Simulation summary

Formula & Symmetry & Case & Theory & Remark & Volume [Å^3/atom] & experimental value \\
\hline
Ta6MoW4Ru & Imm2 & - & GGA-PBEsol & - & 16.3 & - \\
La2AgAuO4 & P-1 & +1% uniaxial deformation along [010] & GGA-PBEsol & - & 17.8 & - \\
ordered Ba0.5Sr0.5Nb2O6 & P2/m & +2.4% (100) biaxial strain & PET-OMat-S (machine-learned potential) & - & 14.6 & - \\
epsilon-FeSi & - & +3% uniaxial deformation along [110] & r²SCAN & - & 10.9 & - \\
Nb4CoPt3Al4 & Pm & -0.8% uniaxial deformation along [010] & PET-OMAD-S (machine-learned potential) & - & 15.3 & - \\
cubic InN & - & pressurized to 10 GPa & TM & - & 14.7 & InN (P63mc) at ambient pressure: volume 15.39 Å³/atom (diffraction) \\
YLu3Cu4C4 & Amm2 & - & GGA-PBEsol & - & 14.7 & - \\
TaNbTe & P4mm & - & rVV10 & - & 22.4 & - \\
GeTiO3 & P4mm & - & GGA-PBEsol & - & 12.3 & - \\
MgLi2SnSe4 & I-4 & - & PBEsol+SOC & - & 25.4 & - \\
ordered Rb2Cd0.5Zn0.5Sn & C2/m & - & r²SCAN & - & 40.6 & - \\
Fe14AlGe & Cmmm & - & r²SCAN & doubtful & 12.0 & - \\
HfAuSi2 & P4/nmm & - & r²SCAN & - & 16.8 & - \\
Rb2PbCl4 & C2/m & - & PET-OMat-S (machine-learned potential) & doubtful: it relaxed to a cell whose proportions differ from the given one's by over 8% & 35.3 & - \\
C10H6N2O4 & P-1 & at 3 GPa & PET-OMat-S+D3(BJ) (machine-learned potential) & - & 8.5 & C10H6N2O4 (P-1) at ambient pressure: volume 10.78 Å³/atom (diffraction) \\
MnCoGe & P63/mmc & - & HSE & doubtful & 13.2 & - \\
Hf2ReS3Se3 & Cm & -0.5% (001) biaxial strain & rVV10 & - & 22.2 & - \\
La4PtO8 & Cmmm & at 3 GPa & r²SCAN & - & 14.2 & - \\
hexagonal CrSi2 & - & +1% uniaxial deformation along [11-20] & SCAN+rVV10 & - & 11.6 & unstrained CrSi2 (P6422): volume 12.02 Å³/atom (diffraction) \\
Ga7P5Sb2 & R3m & - & GGA-PBEsol & - & 22.4 & - \\
C4H6N2S2Sn & Pmmn & at 1 GPa & rVV10 & - & 12.9 & C4H6N2S2Sn (Pmmn) at ambient pressure: volume 13.92 Å³/atom (174 K, diffraction) \\
Lu2ScAlO6 & C2/m & - & GGA-PBEsol & - & 11.0 & - \\
K2Au2TiSe4 & C222 & - & SevenNet-l3i5+D3(BJ) (machine-learned potential) & - & 26.2 & - \\
ScTaCoSi2 & C2/m & -1% biaxial strain in the (010) plane & r²SCAN & - & 14.5 & - \\
ordered Hf0.5Ti0.5NbSeTe3 & P1 & - & rVV10 & - & 27.5 & - \\
Ga4AlBAs6 & P3m1 & +2% (11-20) biaxial strain & SevenNet-0 (machine-learned potential) & - & 22.3 & - \\
Mg2Ga2S5 & P-3m1 & +1% (0001) biaxial strain & PET-OMat-S+D3(BJ) (machine-learned potential) & - & 20.2 & - \\
Sb2Al3PAs4 & Imm2 & - & PET-OMat-S (machine-learned potential) & - & 26.9 & - \\
Li2GeF6 & R3 & - & r²SCAN & - & 10.5 & Li2GeF6 (P321): volume 10.48 Å³/atom (diffraction) \\
YOI & R-3m & -1.2% (0001) biaxial strain & SevenNet-l3i5+D3(BJ) (machine-learned potential) & - & 22.7 & - \\
CuBiO2 & P21/m & - & rev-vdW-DF2 & - & 16.3 & - \\
SiS2 & C2/c & - & MACE-MPA-0 (machine-learned potential) & - & 23.0 & SiS2 (I-42d): volume 21.34 Å³/atom (diffraction) \\